Calculated properties

Task: estimate the r2SCAN+rVV10 result for InMgAgTe₃ (Cm).
Answer: formation energy -0.5 eV/atom

Q: What does r2SCAN+rVV10 give for HgP₂ (P6₃/mmc)?
A: The formation energy is 0.0 eV/atom.

Task: estimate the DFT (r2SCAN) result for Sr3Ru2O9 (P-1).
Answer: formation energy -2.0 eV/atom

Q: What does r2SCAN+D4 give for delta-GaSe (P63mc)?
A: The formation energy is -0.7 eV/atom.
As measured, GaSe (phase not stated) has a formation enthalpy of -158.99 kJ/mol (298 K).

Task: estimate the DFT (r2SCAN) result for AlZn₂CuTe₄ (I4̄2m).
Answer: formation energy -0.5 eV/atom

Task: estimate the DFT (r2SCAN) result for Zn₂PtSc₃ (P3̄m1).
Answer: formation energy -0.7 eV/atom

Task: estimate the DFT (r2SCAN) result for TaLaCa₂O₆ (Pc).
Answer: formation energy -3.5 eV/atom

Q: What does DFT (r2SCAN) give for Ga₂Fe₆B (Fm3̄m)?
A: The formation energy is 0.0 eV/atom.

Q: What does DFT (r2SCAN) give for GaLa₃Ge₃ (Imm2)?
A: The formation energy is -0.9 eV/atom.

Q: What does DFT (r2SCAN) give for CsCl-type PdYb?
A: The formation energy is -0.8 eV/atom.
As measured, it has a formation enthalpy of -132 kJ/mol, or -0.684 eV/atom (Knudsen effusion mass loss and mass spectrometry).

Q: What does DFT (r2SCAN) give for AlTcV (I4mm)?
A: The formation energy is -0.5 eV/atom.

Task: estimate the DFT (r2SCAN) result for Ga8GeO14 (Pmc21).
Answer: formation energy -2.0 eV/atom

Task: estimate the DFT (r2SCAN) result for Ba2Lu2O5 (Ima2).
Answer: formation energy -3.4 eV/atom

Task: estimate the r2SCAN+rVV10 result for Sc₅Sb₄S (R3̄m).
Answer: formation energy -1.3 eV/atom

Q: What does r2SCANh give for Mg₂Ge₃O₈ (C2/m)?
A: The formation energy is -2.2 eV/atom.

Task: estimate the DFT (r2SCAN) result for Cd₅Ag₆Sr₃ (Immm).
Answer: formation energy -0.3 eV/atom

Task: estimate the rev-vdW-DF2 result for Ba₂CN₂Br₂ (C2/m).
Answer: formation energy -1.5 eV/atom

Task: estimate the DFT (r2SCAN) result for magnesium thioaluminate (Fd3̄m).
Answer: formation energy -1.4 eV/atom

Q: What does optB86b-vdW give for Sn₄Pd (Ccce)?
A: The formation energy is -0.3 eV/atom.
In the lab, Sn4Pd (Ccce) shows a formation enthalpy of -0.2798 eV/atom.

Q: What does rev-vdW-DF2 give for strontium selenite (P2₁/m)?
A: The formation energy is -2.0 eV/atom.
Experimentally, SrSeO3 (phase not stated) has a formation enthalpy of -1051.8 kJ/mol, or -2.1803 eV/atom (298.15 K, reaction calorimetry).

Q: What does DFT (r2SCAN) give for TbHTe (P6̄m2)?
A: The formation energy is -1.4 eV/atom.

Task: estimate the DFT (r2SCAN) result for NbScB₃ (Cmcm).
Answer: formation energy -0.9 eV/atom

Task: estimate the r2SCAN+rVV10 result for HgCuAgGeS₄ (I4̄).
Answer: formation energy -0.3 eV/atom

Q: What does DFT (r2SCAN) give for Pt₂OsTh₃ (Pnma)?
A: The formation energy is -1.0 eV/atom.